Computed values

MgB2 [P6/mmm], on the lattice of HoB2 by DFT-PBEsol → electronic DOS in a window of about ±0.2 eV centered on the Fermi energy 0.263 states/eV per atom, mean magnitude of the group velocity on the Fermi surface 7.868 10⁵ m/s
alpha-SnO [P4/nmm] by PBE+D3(BJ) → elastic constant C33 41.50 GPa, elastic constant C44 29.51 GPa, νH 0.242
ScFeO3 [R3m, No. 160] by revTPSS (remark: doubtful: it includes the strain energy of another functional's geometry) → formation energy per atom -1.98 eV per atom
tantalum monophosphide (TaP) [P-6m2, No. 187], same cell size and shape as MoP by PW91 → electronic DOS in a window of about ±0.2 eV centered on the Fermi energy 0.159 states/eV per atom
AgCu2Sn [Amm2, No. 38], +0.75% (100) biaxial strain by PW91 → theoretical band gap 0.00 eV
HfMoS5 [I4mm, No. 107], same cell size and shape as VMoS5 by DFT (LDA) → electronic DOS in a window of about ±0.2 eV centered on the Fermi energy 0.493 states/eV per atom
VW [I4_1/amd, No. 141], -4.5% (001) biaxial strain by DFT-PBEsol → lattice strain perpendicular to the (001) planes 4.617 %
PbS [Cmcm] by r2SCAN+rVV10 (remark: doubtful: it includes the strain energy of another functional's geometry) → formation energy per atom -0.72 eV per atom [lab value: PbS (Fm-3m): formation enthalpy = -100 kJ/mol (298 K)]
Bi3Se4 [R-3m] by DFT (LDA) → mean atomic volume 27.4 A^3/atom [lab value: volume = 29.67 Å³/atom (diffraction)]
InB7N6P2 [Cm, No. 8] by PBE+D3(BJ) → mean atomic volume 10.9 A^3/atom
PbSnSTe [Pmm2, No. 25], +1.5% (001) biaxial strain by DFT-PBE (remark: doubtful: the gap is so narrow that the bands may be crossed or inverted) → theoretical band gap 0.10 eV
Ga3AlSb4 [Cc, No. 9] by HSEsol (remark: doubtful: it includes the strain energy of another functional's geometry) → energy relative to the Cm ordering with 42% unlike pairs -0.065 meV per atom